Computed values

HSE06 hybrid DFT predicts that SrLaF$_{5}$ (C2/c) has a theoretical energy band gap of 9.13 eV.
OFR2 gives Cs2AgGeBr5Cl (I4mm) a theoretical energy band gap of 0.00 eV.
r2SCAN+rVV10 predicts that ZnAu (P4/mmm) (in the TaAu lattice) has a theoretical energy band gap of 0.00 eV. Experiment gives unstrained ZnAu (CsCl type, Pm-3m) a band gap of 0 eV (a metal, no gap).
r2SCAN+D3(BJ) predicts that 1T-niobium(IV) telluride (-2.4% uniaxial strain parallel to [11$\bar{2}$0]) has a theoretical energy band gap of 0.00 eV. Experiment gives unstrained NbTe2 (C2/m) a band gap of 0 eV (a metal, no gap).
revM06 gives RaMoF6 (R-3m) a theoretical energy band gap of 2.25 eV.
r2SCAN meta-GGA predicts that Li$_{3}$MgAl$_{4}$ (P$\bar{4}$m2) (in the Li$_{3}$MgIn$_{4}$ lattice) has a theoretical energy band gap of 0.00 eV.
PBEsol+DMFT gives CdCoAl$_{4}$O$_{8}$ (F$\bar{4}$3m) a theoretical energy band gap of 4.84 eV.
HSE06+D3 gives MgAl2GeO6 (P-3m1) (-0.8% biaxial strain in the (0001) plane) a theoretical energy band gap of 1.90 eV.
DFT (PBEsol) predicts that Fe$_{3}$CoPt$_{2}$ (P2/m) (-2.4% equibiaxial strain in (010)) has a theoretical energy band gap of 0.00 eV.
r2SCAN-L gives YBa$_{2}$Ag$_{3}$O$_{6}$ (P4/mmm) (under 12 GPa) a theoretical energy band gap of 0.00 eV.
r2SCAN+SOC gives V$_{5}$RuGe$_{2}$ (P$\bar{4}$m2) (-2.4% uniaxial strain parallel to [100]) a theoretical energy band gap of 0.00 eV.
HSE06 hybrid DFT gives CoTi2Si2 (C2/m) a theoretical energy band gap of 0.00 eV.